compound	space group	system	theory	remark	result	experiment
GeTiZr	#129	-	DFT (r2SCAN)	-	isotropically averaged Drude plasma energy 3.708 eV; intraband plasma frequency ω_p (E ∥ ab) 4.035 eV; c-axis Drude plasma frequency 2.946 eV; ρ_0λ averaged over transport directions 14.39 10⁻¹⁶ Ω m²; (ρλ)_ab 12.46 10⁻¹⁶ Ω m²; (ρλ)_c 20.88 10⁻¹⁶ Ω m²	-
Se3Te3VZr2	#156	-	r2SCAN+SOC	-	electronic density of states near the Fermi level (within about 0.2 eV) 0.368 states/eV per atom; maximum site-projected spin moment 1.678 μ_B; max. abs. orbital moment on a single atom 0.071 μ_B	-
BaGeAs2O8	C2/m	-	DFT (r2SCAN)	without LO-TO splitting	highest Γ-point phonon frequency 934 cm⁻¹	-
Pb2SiSn	#160	-	hybrid DFT (HSE06)	-	enthalpy of formation 0.33 eV/atom	-
CaSe8Sr3	#3	uniaxial [001] strain of +1.6%	DFT (r2SCAN)	-	strain energy E_s 0.661 meV/atom; uniaxial tensile stress (negative in compression) 0.462 GPa	-
B1 lithium bromide	-	-	DFT (PBEsol)	-	mean atomic volume 19.8 A^3/atom	volume = 20.81 Å³/atom (diffraction)
Cu7Pd	#225	-	hybrid DFT (HSE06)	-	bulk modulus B 134 GPa	-
Y2ZrInO	P4/mmm	-	MACE-MPA-0 (machine-learned potential)	-	bulk modulus B 83 GPa	-
C2Mn3Sn2V	#156	-	PET-OMat-S (machine-learned potential)	without LO-TO splitting	highest Γ-point phonon frequency 619 cm⁻¹	-
Al5As2Sb3	#119	-	DFT (PBEsol)	-	transverse acoustic velocity v_T in polycrystalline form 2.813 km s⁻¹; elastic Debye temperature θ_D 312.1 K	-
CdMgSTe	#25	-	DFT (PBEsol)	-	lowest zone-centre optic mode frequency (negative when imaginary) 50.12 cm⁻¹	-
Ca4BiSe2I	I4/mmm	-	hybrid DFT (HSE06)	-	mean atomic volume 30.5 A^3/atom	-
Ba3LaY3O9	R3	-	DFT (r2SCAN)	-	lowest zone-centre optic mode frequency (negative when imaginary) 73.06 cm⁻¹; mean electronic dielectric constant ε_∞ 3.912; orientationally averaged refractive index in the long-wavelength limit 1.978; linear birefringence (e-ray index minus o-ray index) 0.016	-
Ga2InPSb2	#156	under 4 GPa pressure	DFT (r2SCAN)	-	(V − V_0)/V_0 -6.218 %	-
Cu2GaInSSe3	#8	-	DFT (r2SCAN)	doubtful: the gap is so narrow that the bands may be inverted	direction-averaged hole mass m_h (harmonic mean) 0.172 m_e	-
Cd2MgSTe2	#156	-	PET-OMat-S (machine-learned potential)	without LO-TO splitting	highest Γ-point phonon frequency 273 cm⁻¹	-